(0001)-oriented α-quartz SiO2 surface, 7.3 Å thin film by DFT-PBEsol -> mean distance to the nearest neighbour 1.588 Å, distance between the film's outermost nuclei 6.440 Å, shortest distance between two atoms 1.524 Å
(110)-oriented intermetallic CoNiAl2 surface in No. 123, 4.0 Å thin film by DFT-PBEsol -> mean distance to the nearest neighbour 2.455 Å, distance between the film's outermost nuclei 2.172 Å, shortest distance between two atoms 2.452 Å
lithium gallium sulfide LiGaS2 in No. 160, neutral Li vacancy (VLi), supercell size: 28 atoms, reference: pure elements by MACE-MPA-0 (machine-learned potential) -> formation energy 2.94 eV
MgBeO2 in P3m1, (11-20) surface, 7.5 Å film by SevenNet-l3i5 (machine-learned potential) -> surface energy 0.52 J/m²
C in No. 166, 2D sheet, 3 ML by HSE03 (remark: doubtful) -> work function 4.33 eV; vs experiment: C (graphene, P63/mmc): work function 4.34 eV (monolayer, film)
(100)-oriented Re2SiGe surface in No. 4, 4.8 Å thin film by DFT-PBE -> work function 4.80 eV
LuReNiAl in F-43m, (110) surface, 6.7 Å film by vdW-DF -> work function 3.46 eV
(11-20)-oriented intermetallic Li5In4 surface in No. 164, 9.4 Å thin film by PET-OMAD-S (machine-learned potential) -> surface energy 0.61 J/m²